Computed values

Crystal & Space group & Case & experiment & Method & Remark & Result \\
\hline
Ga₂Cr₃Ta₃ & Pmm2, #25 & - & - & PBE & - & magnetic moment 0.02 μB per atom \\
layered lithium nickel oxide & R3̄m, #166 & -0.75% biaxial strain in the (0001) plane & - & PET-OMat-S (machine-learned potential) & - & atomic volume 8.6 Å³ per atom \\
VWHf₂O₈ & Cmmm, #65 & -1% biaxial strain in the (100) plane & - & PBEsol & - & atomic volume 11.5 Å³ per atom \\
ordered Ga₀.₅Al₀.₅N & Cm, #8 & -3.6% biaxial strain in the (100) plane & - & GLLB-SC & - & calculated lowest direct bandgap 4.632 eV \\
t-hafnium oxide & - & -0.8% biaxial strain in the (001) plane & unstrained HfO2 (P21/c): volume 11.53 Å³/atom (diffraction) & SevenNet-l3i5 (machine-learned potential) & - & atomic volume 11.1 Å³ per atom \\
Sr2BiTaO6 & Pmm2 & on the lattice of Ba2BiTaO6 & - & r2SCAN & doubtful & harmonic average of the effective mass of holes over crystal directions 1.112 m_e \\
Fe₄MnB₂Si & I4/mcm, #140 & - & Fe4MnB2Si (alloy, tetragonal Cr5B3 type, I4/mcm): saturation moment per atom 1.065 μB (5 K, SQUID magnetometry) & PBE & - & magnetic moment 1.05 μB per atom \\
YSc2In2N5 & R-3m & -1% uniaxial strain along [1-100] & - & PBEsol & - & a-axis lattice constant 3.275 Å; lattice parameter c 39.42 Å; density 6.469 g/cm³; ⟨dNN⟩ 2.282 Å; distance from yttrium to the closest atom in its first coordination shell 2.335 Å; maximum first-shell Y–neighbour separation r_max 2.346 Å \\
ordered Sc₀.₈In₀.₂N & R3̄m, #166 & +2% biaxial strain in the (0001) plane & - & r2SCAN & - & atomic volume 12.1 Å³ per atom \\
high quartz (silica) & - & +2.4% shear strain between [0001] and [11-20] & SiO2 (amorphous): electron mass 0.5 m_e (film, tunnelling effective mass, thermally grown thin oxide, Fowler-Nordheim tunnelling) & PBEsol & - & electron band mass 0.52 m_e \\
Ge2TiSnO6 & P4mm & - & - & PBEsol & without LO-TO splitting & highest optical phonon frequency at Γ 868 cm⁻¹ \\
ordered PbBr₀.₅I₁.₅ & P3m1, #156 & - & - & SevenNet-l3i5+D3(BJ) (machine-learned potential) & - & E_form -0.97 eV/atom \\